Computed values

1. Ta2W4Mo (R-3m): HSE06 volume 16.3 Å³ per atom
2. Pt2Ni2CuRu3 (Fmmm): HSE06 volume 13.0 Å³ per atom
3. VWSe2Te2 (P-6m2): rVV10 volume 23.8 Å³ per atom
4. Y2ZrO3 (I4/mmm): BEEF-vdW volume 13.7 Å³ per atom
5. BaO (barium oxide) (P4_2/mnm): r²SCAN volume 27.1 Å³ per atom
6. fcc calcium: PBEsol volume 40.6 Å³ per atom [measured: volume 43.93 Å³/atom (298 K, diffraction)]
7. In6AsSb5 (P3m1): PBEsol volume 33.6 Å³ per atom
8. YInSSe (R3m): optB88-vdW volume 27.8 Å³ per atom
9. KZrPO5 (C2/c): r²SCAN volume 13.7 Å³ per atom
10. ZrS2 (zirconium disulfide) (R-3m): HSE06+D3(BJ) volume 21.9 Å³ per atom
11. SrMg5P4 (P-3m1): r²SCAN volume 21.3 Å³ per atom
12. fluorite-type barium fluoride: PET-OMAD-S (machine-learned potential) volume 19.5 Å³ per atom [measured: volume 19.86 Å³/atom (diffraction)]
13. SrGaAs (P3m1): optB86b-vdW volume 25.9 Å³ per atom
14. Nb2Ru3Co (R-3m): HSE06 volume 14.4 Å³ per atom
15. ordered In0.5Ga0.5VO4 (C2/m): SCAN+rVV10 volume 12.3 Å³ per atom
16. Ga4Al3PAs6 (R3m), +1.5% uniaxial strain along [0001]: SevenNet-0 (machine-learned potential) volume 23.4 Å³ per atom
17. Zr2HgN (Cmcm): PET-OMat-S (machine-learned potential) volume 17.1 Å³ per atom
18. Sc2AgSn (Fm-3m): r²SCAN-L volume 21.1 Å³ per atom
19. Nb2CrMo3 (R-3m): LDA volume 15.7 Å³ per atom
20. damiaoite (PtIn2), uniaxial [110] strain of +2.25%: MACE-MPA-0 (machine-learned potential) volume 22.8 Å³ per atom [measured: unstrained PtIn2 (Fm-3m): volume 21.37 Å³/atom (diffraction)]
21. Sn3PbTe4 (Pm-3m): SG4 volume 31.2 Å³ per atom
22. BaSrIrNiO6 (F-43m): HSE06 volume 12.6 Å³ per atom
23. Ti2MoGe2Si4 (C222): MACE-MPA-0 (machine-learned potential) volume 14.5 Å³ per atom
24. Pt7Pd (Fm-3m): LDA volume 14.7 Å³ per atom